Cr₃B₄ [Immm] was studied in revPBE+D3, where its volume equals 7.7 Å³ per atom. In experiments on Cr3B4 (Immm), the volume is 8.20 Å³/atom (diffraction).